Calculated properties

crystal  space group  theory  remark  result  experiment
zinc-blende AlP  F-43m, no. 216  BEEF-vdW  -  unit-cell parameter a 5.505 Å  a = 5.451 Å (sphalerite, 298 K)
Pb2VO2(SeO3)2Cl  P21  B3LYP  -  unit-cell parameter a 8.687 Å; unit cell dimension b 5.378 Å; cell parameter along the c axis 11.223 Å; beta 113.30 deg  a = 8.333, b = 5.317, c = 10.71 Å (single crystal, 293 K, single-crystal X-ray diffraction, on the paper's own axes)
beta-MgMoO4  -  rVV10  -  unit-cell parameter a 10.378 Å; unit cell dimension b 9.365 Å; cell parameter along the c axis 7.095 Å; beta 107.03 deg  -
K2Mg(CO3)2  R-3m, no. 166  AM05  -  unit-cell parameter a 5.175 Å; cell parameter along the c axis 17.571 Å  a = 5.154, c = 17.288 Å (single crystal, synchrotron single-crystal XRD)
NdScO3  Pnma  optB88-vdW  -  unit-cell parameter a 5.818 Å; unit cell dimension b 8.031 Å; cell parameter along the c axis 5.590 Å  a = 5.777, b = 8.007, c = 5.581 Å (diffraction, on the paper's own axes)
Heusler Ni2HfAl  Fm-3m  OFR2  -  unit-cell parameter a 6.021 Å  a = 6.08 Å
Mg3Sb2  P-3m1, no. 164  r2SCAN+D4  -  unit-cell parameter a 4.551 Å; cell parameter along the c axis 7.211 Å  a = 4.568, c = 7.229 Å (α)
famatinite-type Cu3SbSe4  -  r2SCAN+D3  -  unit-cell parameter a 5.629 Å; cell parameter along the c axis 11.214 Å  a = 5.654, c = 11.256 Å (tetragonal)
Zn2MoO4(SeO3)  P21  revPBE  it relaxed far from the starting structure  unit-cell parameter a 5.440 Å; unit cell dimension b 9.552 Å; cell parameter along the c axis 7.943 Å; beta 86.31 deg  -
body-centered orthorhombic BeH2  -  BLYP  -  unit-cell parameter a 4.389 Å; unit cell dimension b 9.311 Å; cell parameter along the c axis 7.760 Å  a = 4.16, b = 9.082, c = 7.707 Å (diffraction, on the paper's own axes)
Na2Ti3O7  P21/m, no. 11  vdW-DF3-opt2  -  unit-cell parameter a 8.555 Å; unit cell dimension b 3.792 Å; cell parameter along the c axis 9.137 Å; beta 101.79 deg  -
L12 Ni3Al  -  LAK  -  unit-cell parameter a 3.584 Å  a = 3.577 Å (L1_2, powder, 298 K, annealed, X-ray diffraction)
pyrite-type RuS2  Pa-3  r2SCAN  -  unit-cell parameter a 5.632 Å  a = 5.6 Å (pyrite, 298 K, X-ray diffraction)
Zr2Ga  I4/mcm, no. 140  vdW-DF3-opt2  -  unit-cell parameter a 6.663 Å; cell parameter along the c axis 5.411 Å  a = 6.708, c = 5.437 Å (diffraction)
full-Heusler Ru2TiSi  -  PBE  -  unit-cell parameter a 5.996 Å  a = 5.96 Å (L2_1, powder, XRD Rietveld refinement)
cubanite (CuFe2S3)  Pnma  MS2  -  unit-cell parameter a 6.221 Å; unit cell dimension b 10.974 Å; cell parameter along the c axis 6.406 Å  a = 6.226, b = 11.102, c = 6.455 Å (diffraction, on the paper's own axes)
NaAsS2  P21/c, no. 14  MS2  -  unit-cell parameter a 5.852 Å; unit cell dimension b 11.518 Å; cell parameter along the c axis 5.560 Å; beta 90.55 deg  -
Er3Al5O12  Ia-3d, no. 230  LDA  -  unit-cell parameter a 11.805 Å  a = 11.983 Å (295 K, diffraction)
α-AlO(OH)  -  HSE06+D3  -  unit-cell parameter a 9.340 Å; unit cell dimension b 2.821 Å; cell parameter along the c axis 4.354 Å  a = 9.425, b = 2.845, c = 4.401 Å (diffraction, on the paper's own axes)
Ga2SnGeS6  Fdd2, no. 43  BEEF-vdW  -  unit-cell parameter a 7.348 Å; unit cell dimension b 46.360 Å; cell parameter along the c axis 12.029 Å  a = 7.229, b = 45.366, c = 11.607 Å (298 K, diffraction, on the paper's own axes)
monoclinic CrCl3  -  vdW-DF3-opt2  -  unit-cell parameter a 5.946 Å; unit cell dimension b 10.294 Å; cell parameter along the c axis 6.031 Å; beta 108.61 deg  a = 5.959, b = 10.321, c = 6.114 Å (monoclinic layered, 298 K, single crystal diffraction, on the paper's own axes)
3C-SiC  F-43m  revPBE+D3  -  unit-cell parameter a 4.333 Å  a = 4.35 Å (fcc)
pyrochlore Nd2Zr2O7  -  RPBE  -  unit-cell parameter a 10.847 Å  a = 10.661 Å (pyrochlore)
bixbyite-type Tm2S3  -  LDA  -  unit-cell parameter a 12.243 Å  a = 12.449 Å (θ, Mn2O3 type)
Ta4AlC3  P63/mmc  vdW-DF3-opt2  -  unit-cell parameter a 3.125 Å; cell parameter along the c axis 24.145 Å  a = 3.112, c = 24.111 Å (293 K, diffraction)
TmPt2  Fd-3m  r2SCAN0  -  unit-cell parameter a 7.552 Å  a = 7.556 Å (MgCu2 type (C15))
chalcopyrite CuGaS2  -  r2SCAN+D4  -  unit-cell parameter a 5.296 Å; cell parameter along the c axis 10.466 Å  a = 5.36, c = 10.49 Å (tetragonal)
Ti2GaN  P63/mmc, no. 194  PBE0  -  unit-cell parameter a 2.978 Å; cell parameter along the c axis 13.266 Å  a = 3.004 Å (hexagonal)
Be2C  Fm-3m, no. 225  optB86b-vdW  -  unit-cell parameter a 4.325 Å  a = 4.34 Å (CaF2 type)
rock-salt TiN  -  HSE06  -  unit-cell parameter a 4.207 Å  a = 4.24 Å (cubic, 298 K)
cubic Laves phase LaAl2  -  vdW-DF-cx  -  unit-cell parameter a 8.076 Å  a = 8.125 Å (C15)
hexagonal PtPb  -  B3LYP  -  unit-cell parameter a 4.423 Å; cell parameter along the c axis 5.618 Å  a = 4.25, c = 5.46 Å (NiAs type (B8))